trigonal cesium bismuth bromide, geometry: r2SCAN-rVV10
functional: GLLB-SC
computed direct gap E_g^dir: 4.02 eV
lab value: optical gap 2.6 eV (trigonal layered perovskite derivative, powder, UV-vis diffuse reflectance)

cubic Cr₂₃C₆ (Fm3̄m)
functional: vdW-DF-cx
V/N: 10 A^3/atom
lab value: volume 10.41 Å³/atom (diffraction)

tetragonal Hf₃Ge₂ (P4/mbm)
functional: r²SCAN
lattice parameter a: 7.118 Å
c-axis lattice parameter: 3.706 Å
lab value: a = 7.06, c = 3.72 Å (U3Si2 type)

monoclinic aluminum bromide (P2₁/c)
functional: vdW-DF-cx
formation energy from the elements: -1.1 eV per atom
lab value: formation enthalpy -527.2 kJ/mol (298.15 K, evaluated thermochemical table)

rock-salt barium telluride
functional: HSEsol
computed direct gap E_g^dir: 2.58 eV

hexagonal holmium manganite (P6₃cm)
functional: optB86b-vdW
formation energy from the elements: -2.9 eV per atom

orthorhombic Cs₂Sb (Pnma), geometry: r2SCAN-rVV10
functional: r²SCAN0
computed direct gap E_g^dir: 1.77 eV

hexagonal erbium disilicide
functional: r²SCAN+D3
formation energy from the elements: -0.6 eV per atom

monoclinic Pb₂VO₂(SeO₃)₂Cl (P2₁)
functional: optB86b-vdW
formation energy from the elements: -1.5 eV per atom

wurtzite cadmium selenide
functional: r²SCAN+D4
lattice parameter a: 4.324 Å
c-axis lattice parameter: 7.050 Å
lab value: a = 6.05 Å

alpha-dibismuth trimolybdenum dodecaoxide
functional: r²SCAN
V/N: 14 A^3/atom
lab value: volume 13.99 Å³/atom (diffraction)

calcite-type cadmium carbonate
functional: vdW-DF2
formation energy from the elements: -1.5 eV per atom
lab value: formation enthalpy -750.6 kJ/mol (otavite, 298 K)

colquiriite LiCAF
functional: HSE06+D3
formation energy from the elements: -3.8 eV per atom

niobium iron antimonide half-Heusler
functional: OFR2
bulk modulus K: 181 GPa

spinel zinc manganite
functional: B3LYP
V/N: 11 A^3/atom
lab value: volume 10.80 Å³/atom (diffraction)

chalcopyrite AgFeSe₂
functional: AM05
V/N: 23 A^3/atom